DFT results

AlB2-type ErSi2
functional: PBE
volume: 18.8 Å³/atom

antifluorite Li2Te
functional: rVV10
volume: 23.3 Å³/atom
measured: volume = 22.93 Å³/atom (diffraction)

GaBr3 in P21/c
functional: revPBE+D3
volume: 31.8 Å³/atom
measured: volume = 32.76 Å³/atom (diffraction)

wurtzite CdS in P63mc
functional: vdW-DF3-opt2
volume: 25.3 Å³/atom
measured: volume = 25.12 Å³/atom (diffraction)

CuMnO2 in C2/m, #12
functional: revTPSS
volume: 11.4 Å³/atom
measured: volume = 11.38 Å³/atom (diffraction)

orthorhombic PtSi in Pnma
functional: vdW-DF3-opt2
volume: 15.2 Å³/atom
measured: volume = 14.79 Å³/atom (diffraction)

γ'-MoC in P63/mmc, #194
functional: vdW-DF-cx
volume: 10.3 Å³/atom

AuBe5-type ZrNi5 in F-43m
functional: vdW-DF2
volume: 13.5 Å³/atom

double perovskite Cs2TlAgBr6
functional: rVV10
volume: 35.3 Å³/atom

Ba3Cr2O8 in R-3m, #166
functional: revPBE
volume: 16.6 Å³/atom
measured: volume = 15.68 Å³/atom (296 K, diffraction)

YB4 in P4/mbm, #127
functional: HSE06+D3
volume: 9.8 Å³/atom
measured: volume = 10.16 Å³/atom (diffraction)

InF3 in R-3c, #167
functional: BEEF-vdW
volume: 15.9 Å³/atom
measured: volume = 15.19 Å³/atom (diffraction)

Ho-211 (BaHo2CuO5)
functional: HSEsol
volume: 13.1 Å³/atom
measured: volume = 13.67 Å³/atom (diffraction)

B19 TiPd in Pmma
functional: vdW-DF3-opt2
volume: 15.3 Å³/atom
measured: TiPd (Pm-3m): volume = 16.08 Å³/atom (diffraction)

BaTm2CuO5 in Pnma, #62
functional: r2SCAN
volume: 13.1 Å³/atom
measured: volume = 13.39 Å³/atom (diffraction)

monoclinic WO2
functional: PET-OMATPES (a learned potential that was trained on r²SCAN), at its own relaxed structure and not DFT's
volume: 11.2 Å³/atom
measured: volume = 11.09 Å³/atom (diffraction)

zinc-blende ZnSe in F-43m
functional: HSE06+D3
volume: 22.2 Å³/atom
measured: volume = 22.76 Å³/atom (diffraction)

phenakite-type Li2BeF4
functional: PBE
volume: 11.3 Å³/atom
measured: volume = 10.82 Å³/atom (diffraction)

NiAs-type PtPb
functional: r2SCAN
volume: 22.3 Å³/atom
measured: volume = 21.49 Å³/atom (diffraction)

Hf3Si2 in P4/mbm, #127
functional: HSEsol
volume: 17.7 Å³/atom

MgCu2-type YFe2
functional: vdW-DF2
volume: 17.0 Å³/atom

TeI4 in I41/amd
functional: PBE0
volume: 50.9 Å³/atom

YAu2 in I4/mmm, #139
functional: SCAN
volume: 20.5 Å³/atom

Cs2CdGe3S8 in P212121
functional: HSE06+D3
volume: 27.0 Å³/atom
measured: volume = 28.32 Å³/atom (293 K, diffraction)

C40 TaSi2 in P6422
functional: rev-vdW-DF2
volume: 14.6 Å³/atom
measured: volume = 14.47 Å³/atom (diffraction)

Cr3C2 in Pnma
functional: r²SCANh
volume: 9.2 Å³/atom
measured: volume = 8.98 Å³/atom (diffraction)

Ti2AlN in P63/mmc
functional: PBE+D3
volume: 12.8 Å³/atom

La4Cu6MnS10 in P-1, #2
functional: AM05
volume: 18.6 Å³/atom
measured: volume = 19.36 Å³/atom (diffraction)

Mo in Im-3m
functional: B3LYP
volume: 16.0 Å³/atom
measured: volume = 15.59 Å³/atom (diffraction)

ilmenite-type NiTiO3
functional: r²SCAN+D4
volume: 9.9 Å³/atom
measured: volume = 10.11 Å³/atom (diffraction)

Cu3CdTi4O12 in Im-3, #204
functional: PBE+D3
volume: 10.1 Å³/atom
measured: volume = 10.09 Å³/atom (diffraction)

RbPb2Cl5 in P21/c, #14
functional: r²SCAN+rVV10
volume: 27.7 Å³/atom